{"compound": "B2 AgGd", "method": "LDA", "remark": "doubtful", "density of electronic states g(E) within roughly 0.2 eV on either side of the Fermi level [states/eV per atom]": 1.125, "electron spin polarization in an energy window around EF [%]": -26.14}
{"compound": "L10 NiFe", "space_group": "P4/mmm", "system": "+1% biaxial strain in the (001) plane", "method": "CHGNet 0.3.0 (machine-learned potential)", "volume [Å³/atom]": 11.3, "measured": "unstrained NiFe (P4/mmm): volume = 11.49 Å³/atom (diffraction)"}
{"compound": "Sn3N4 (tin nitride)", "space_group": "P31c", "method": "r²SCAN", "volume [Å³/atom]": 16.9}
{"compound": "IrPtNi2Si4", "space_group": "Pm", "system": "uniaxial [001] strain of +1%", "method": "r²SCAN", "density of electronic states g(E) within roughly 0.2 eV on either side of the Fermi level [states/eV per atom]": 0.261, "strain-induced change in total energy [meV/atom]": 0.900, "uniaxial stress σ (positive in tension) [GPa]": 2.059}